{"formula": "GeSi2N4", "sg": "P2_1/m", "case": "ε = +2% along [010], all other strain components zero", "xc": "GGA-PBEsol", "hole mass (harmonic mean over directions) [m_e]": 1.074, "uniaxial stress, positive in tension [GPa]": 9.265}
{"formula": "TeCrO6", "sg": "Pm", "xc": "PBE+D3(BJ)", "volume [Å³ per atom]": 14.3}
{"formula": "ZnCdSeTe", "sg": "R3m", "case": "(0001) in-plane biaxial strain of +1.6%", "xc": "Stillinger-Weber (force field)", "energy relative to the unstrained cell [meV/atom]": 4.285, "mean in-plane stress, positive in tension [GPa]": 1.530}
{"formula": "Al2GaIn3Sb6", "sg": "P3m1", "case": "(11-20) in-plane biaxial strain of -1%", "xc": "GGA-PBEsol", "volume [Å³ per atom]": 31.2}
{"formula": "t-ZrO2", "xc": "GW (G0W0@PBE)", "theoretical band gap [eV]": 5.54, "expt.": "band gap = 5.8 eV (tetragonal)"}
{"formula": "body-centered cubic Tl", "xc": "r²SCAN", "volume [Å³ per atom]": 29.7, "expt.": "volume = 29.25 Å³/atom (diffraction)"}
{"formula": "YLa", "sg": "R3m", "xc": "DFT-LDA", "volume [Å³ per atom]": 32.2}
{"formula": "ZrMg4N4", "sg": "P-43m", "case": "biaxially strained by +1.5% in the (001) plane, cell otherwise fixed", "xc": "GGA-PBE", "mean electron effective mass [electron masses]": 0.37}
{"formula": "NbGaCaSrO6", "sg": "I-4", "xc": "GGA-PBEsol", "formation energy [eV per atom]": -2.81}
{"formula": "Fe4Co3Ni", "sg": "Cmmm", "case": "+1.5% uniaxial strain along [010]", "xc": "GGA-PBE", "lattice constant a [Å]": 5.638, "lattice constant b [Å]": 11.44, "lattice constant c [Å]": 2.857, "density [g/cm³]": 8.273, "mean distance to the nearest neighbour [Å]": 2.460, "shortest distance from Ni to its first shell of neighbours [Å]": 2.477}
{"formula": "CdCl2", "sg": "P-3m1", "xc": "PBE+D3(BJ)", "energy relative to the R-3m structure [meV/atom]": 0.12}
{"formula": "InSe", "case": "freestanding sheet", "xc": "PET-OMAD-S+D3(BJ) (machine-learned potential)", "mean in-plane Young's modulus of the sheet [N/m]": 46.78}